Calculated properties

Mn2Nb Laves phase was studied in PBEsol, where its heat of formation equals -0.14 eV/atom. When it is measured, the formation enthalpy is -45.2 kJ/mol (at 298 K, by drop calorimetry).

BaTiS3 (barium titanium trisulfide) (Cmc2_1) was studied in r2SCANh, where its heat of formation equals -1.99 eV/atom.

Within r2SCAN, Ti4CoIr (P3m1) is found to have a heat of formation of -0.47 eV/atom.

B2O2S (P1) was studied in r2SCAN, where its heat of formation equals -1.84 eV/atom.

Within PBEsol, Li2Pd2H (Cmce) is found to have a heat of formation of -0.39 eV/atom.

Within r2SCAN, Ti3RuC (P4/mmm) is found to have a heat of formation of -0.74 eV/atom.

MnZnSb2 (P21/c) was studied in r2SCAN+rVV10, where its heat of formation equals -0.03 eV/atom.

InY4N5 (P4/mmm) was studied in r2SCAN, where its heat of formation equals -1.38 eV/atom.

Within r2SCAN, Mg2Na (Fd-3m) is found to have a heat of formation of 0.09 eV/atom.

Within r2SCAN, TiGeO4 (P2/c) is found to have a heat of formation of -2.43 eV/atom.

Within r2SCAN, CuTa4C (Cm) is found to have a heat of formation of -0.30 eV/atom.

RuCo4Li4Si (P2/m) was studied in PBEsol, where its heat of formation equals 0.14 eV/atom.

MnGeO4 (Pmn2_1) was studied in r2SCAN, where its heat of formation equals -1.91 eV/atom.

Within r2SCAN, BaMg2Te3 (P-3m1) is found to have a heat of formation of -1.29 eV/atom.

Within r2SCAN, GaVPt2 (I4/mmm) is found to have a heat of formation of -0.66 eV/atom.

Within r2SCAN, Hg4Pd5Ni (P4/m) is found to have a heat of formation of -0.15 eV/atom.

Fe8ZrLuB2 (P6/mmm) was studied in r2SCAN, where its heat of formation equals -0.19 eV/atom.

Within r2SCAN, NiSi2O6 (P42/mnm) is found to have a heat of formation of -2.18 eV/atom.

PtGaSi2 (P-1) was studied in r2SCAN, where its heat of formation equals -0.32 eV/atom.

Ag2Zn2SiO5 (P21/c) was studied in r2SCAN, where its heat of formation equals -1.56 eV/atom.

Within r2SCAN, CuV2S4 (Cm) is found to have a heat of formation of -0.93 eV/atom.

Within LAK, ZnMg3Sr2P4 (P3m1) is found to have a heat of formation of -1.05 eV/atom.

Al3LaTe6 (I422) was studied in r2SCAN+rVV10, where its heat of formation equals -0.85 eV/atom.

In2Zn2Se5 (P6_3/mmc) was studied in r2SCAN+rVV10, where its heat of formation equals -0.65 eV/atom.

Within r2SCAN+rVV10, CoGeS4 (P1) (spin-unpolarized) is found to have a heat of formation of -0.37 eV/atom.

Within r2SCAN+rVV10, AuTiP (P2_1/m) (spin-unpolarized) is found to have a heat of formation of -0.85 eV/atom.

GaSi3N5 (Cm) was studied in r2SCAN, where its heat of formation equals -1.01 eV/atom.

Zr2GaScNaN5 (R3m) was studied in r2SCAN, where its heat of formation equals -1.48 eV/atom.

IrNiMoSi2 (P2_1/m) was studied in r2SCAN, where its heat of formation equals -0.52 eV/atom.

Within r2SCAN+rVV10, AgBi2Te4 (R-3m) is found to have a heat of formation of -0.17 eV/atom.

Ti3ScO6 (Ia-3) was studied in r2SCAN, where its heat of formation equals -3.27 eV/atom.

K6MgSi8 (P212121) was studied in r2SCAN, where its heat of formation equals -0.10 eV/atom.